Computed values

r²SCAN+SOC predicts that the copper titanium nitride Cu₂TiN₂ (P3̄m1) has a mean atomic volume of 10.1 Å³ per atom.
PBEsol gives AgAuNiSb (P3m1) a mean atomic volume of 17.5 Å³ per atom.
r2SCAN predicts that InGa₃BP₅ (R3m) (-0.75% (112̄0) biaxial strain) has a mean atomic volume of 19.4 Å³ per atom.
CHGNet 0.3.0 (machine-learned potential) gives hcp Ni a mean atomic volume of 10.7 Å³ per atom. In the lab, Ni (Fm-3m) shows a volume of 10.94 Å³/atom (diffraction).
MACE-MPA-0 (machine-learned potential) predicts that the yttrium carbide Y₃C₂ (R3̄m) has a mean atomic volume of 22.1 Å³ per atom.
MACE-MPA-0 (machine-learned potential) gives intermetallic TaWIrNi₅ (Amm2) a mean atomic volume of 12.6 Å³ per atom.
LDA predicts that the lithium hafnium nitride LiHf₂N₃ (P3̄m1) has a mean atomic volume of 11.1 Å³ per atom.
PBEsol gives ordered Ca₃Mo₀.₅W₀.₅O₆ (R3̄) ([112̄0] axis strained uniaxially by +2%) a mean atomic volume of 13.8 Å³ per atom.